Within SevenNet-0 (machine-learned potential), a neutral vacant O site (next to 1 Si) in tetragonal GeO8SiZn4 (I-4, No. 82) (42-atom host supercell, chemical potentials taken from the elemental phases) is found to have an E_form of 5.35 eV.
Within DFT-LDA, a neutral Cu interstitial in ThOS (P4/nmm) (24-atom cell) is found to have a calculated width of the largest electronic gap close to EF of 0.754 eV and a calculated highest occupied to lowest unoccupied eigenvalue gap of 0.000 eV. In experiments on ThOS (P4/nmm), the optical gap is 2.22 eV (at an unstated temperature, by optical absorption, on a single crystal).
rhombohedral ordered Sn0.5Ge0.25Si0.25 (R3m, No. 160) was studied in MACE-MPA-0 (machine-learned potential), where its modulus of rigidity (Hill average) equals 23.46 GPa, its VRH Young's modulus equals 62.48 GPa, its single-crystal elastic constant C11 equals 97.00 GPa, its single-crystal elastic constant C12 equals 46.80 GPa, its single-crystal elastic constant C13 equals 42.28 GPa and its single-crystal elastic constant C33 equals 101.0 GPa.
Within PET-OMAD-S (machine-learned potential), the (101) facet of tetragonal IrZr2 (I4/mcm, No. 140) (8.5 Å thin film) is found to have a surface energy of 1.81 J m-2.
Within BLYP+D3, Hg replacing Ga (site 1 of 2) in monoclinic AlGa2In3N6 (Cm, No. 8) (substitution level 1/6) (remark: doubtful: it includes the strain energy of another functional's geometry) is found to have an energy of substitution of 3.79 eV.
Within revPBE, the (001) facet of monoclinic GeSiTi (C2/c, No. 15) (6.5 Å thin film) (remark: doubtful: it includes the strain energy of another functional's geometry) is found to have a surface energy of 1.51 J m-2.
WMoVS6 (Cm) was studied in r²SCAN+D3(BJ), where its atomic volume equals 17.5 A^3/atom.
Within DFT (PBEsol), the (111) surface of Cu2O (Pn-3m) (7.5 Å film) is found to have an ionization potential (IP) of 4.94 eV. In the lab, it shows an ionisation energy of 5.78 eV ((111) face, 90 K, 6 eV laser photoemission).
The (11-20) surface of rhombohedral Sb (R-3m) (4.4 Å film) was studied in optB88-vdW (remark: doubtful: it includes the strain energy of another functional's geometry), where its surface energy equals 0.41 J m-2.
In substituting for Mg (next to 1 Se and 3 Te) in Mg3SeTe2 (P63mc) (1 in 18) was studied in DFT (r2SCAN), where its calculated width of the largest electronic gap close to EF equals 1.850 eV and its calculated highest occupied to lowest unoccupied eigenvalue gap equals 0.000 eV.
The (10-10) facet of rhombohedral AgLi6Zn (R-3m, No. 166) (6.5 Å thin film) was studied in DFT (PBE), where its calculated energy band gap equals 0.00 eV.
Within r²SCAN+rVV10, a neutral Sc-on-In antisite in ScInN2 (C2/m) (32-atom cell, from the pure elements) (remark: doubtful: it includes the strain energy of another functional's geometry) is found to have an E_form of -4.57 eV.
The (11-20) facet of rhombohedral LiNbO3 (R3c, No. 161) (7.8 Å thin film) was studied in vdW-DF2 (remark: doubtful: it includes the strain energy of another functional's geometry), where its surface energy equals 1.20 J m-2.
Within DFT (r2SCAN), tetragonal AlCo2Nb (P4/mmm, No. 123) is found to have a unit-cell parameter a of 2.774 Å, a unit-cell edge length c of 6.525 Å, a volumetric mass density of 7.864 g cm⁻³, a mean nearest-neighbour distance of 2.500 Å and a separation of the closest pair of atoms of 2.445 Å.
A neutral vacant O site in tetragonal O2Sc2Se (I4/mmm, No. 139) (25-atom host supercell, chemical potentials taken from the elemental phases) was studied in DFT (PBEsol), where its E_form equals 5.70 eV.
Within DFT (PBE), a neutral vacant Hf site (site 3 of 3) in rhombohedral CHf5N4 (R-3m, No. 166) (30 atoms per supercell) is found to have an electronic density of states near the Fermi level (within about 0.4 eV) of 0.244 states/eV per atom.
TaMo3S6Se2 (Pm) was studied in PBE+D3(BJ) (remark: doubtful: the average over energy may be far from the value at the Fermi level itself, and can even change the other way), where its electronic density of states near the Fermi level (within about 0.4 eV) equals 0.256 states/eV per atom.
A (001) film of LiF (about 10 Å thick) was studied in DFT (PBEsol), where its ionization potential (IP) equals 7.67 eV.
Within DFT (r2SCAN), trigonal Al2C2Ti3V (P3m1, No. 156) is found to have a unit-cell parameter a of 3.007 Å and a unit-cell edge length c of 13.58 Å.
Within WC, the (100) surface of TiMo5 (P2/m) (5.5 Å film) is found to have an electronic density of states near the Fermi level (within about 0.2 eV) of 1.224 states/eV per atom.
α-BrNTi was studied in PBE+D3(BJ), where its unit-cell parameter a equals 3.347 Å, its length of lattice vector b equals 3.925 Å and its unit-cell edge length c equals 8.265 Å. Experimentally, it has a = 3.349, b = 3.927 Å (quoted experiment, on the paper's own axes).
rhombohedral GaInO3 (R3c, No. 161) was studied in SevenNet-l3i5 (machine-learned potential), where its formation energy from the elements equals -1.67 eV/atom.
Within PBE+rVV10L, a neutral vacant Zr site in trigonal ordered Zr0.5Ti0.5S2 (P-3m1, No. 164) (24-atom host supercell, chemical potentials taken from the elemental phases) (remark: doubtful: it includes the strain energy of another functional's geometry) is found to have an E_form of 8.61 eV.
body-centered cubic Ta was studied in DFT (PBEsol), where its unit-cell parameter a equals 3.283 Å, its volumetric mass density equals 16.98 g cm⁻³, its mean nearest-neighbour distance equals 2.844 Å and its separation of the closest pair of atoms equals 2.844 Å. Experiment gives Ta (Im-3m) a = 3.298 Å (cI2) and a density of 16.6 g/cm³ (bulk).
The (100) facet of monoclinic Si4TaW (C2/m, No. 12) (4.0 Å thin film) was studied in DFT (PBEsol), where its surface energy equals 2.41 J m-2.
Within MACE-MPA-0 (machine-learned potential), ZrTiSi2O8 (P1) is found to have a formation energy from the elements of -3.07 eV/atom.
Within rev-vdW-DF2, a neutral Sb-on-Ge antisite in GeSb2Te4 (R3m) (28-atom cell, from the pure elements) is found to have an E_form of 0.36 eV.
A neutral Hf-on-Zr antisite in orthorhombic HfMo2Si2Zr (Pmc21, No. 26) (24-atom host supercell, chemical potentials taken from the elemental phases) was studied in DFT (r2SCAN), where its E_form equals 0.07 eV.
Within DFT (PBEsol), a (010) film of PdNiGeSi (about 12 Å thick (on the ordered crystal's own axes), with Pt for the outermost Ge) is found to have an E_vac − EF of 5.06 eV.
A sheet of CuCrBr4 (P2/m) (1 layer) was studied in vdW-DF2, where its net magnetic moment μ equals 0.50 μ_B/atom.
A neutral vacant Se site (next to 4 Cd) in trigonal ordered Cd0.5Zn0.5Se (P3m1, No. 156) (32 atoms per supercell) was studied in DFT (PBEsol), where its mean radial shift ⟨Δr⟩ of the defect's first neighbours (negative if inward) equals -0.334 Å and its maximum displacement of a host atom from its unrelaxed position equals 0.732 Å.
Within r²SCAN+rVV10, the (11-20) facet of trigonal ordered Mg0.5Cd0.5S (P3m1, No. 156) (6.1 Å thin film) is found to have a surface energy of 0.66 J m-2.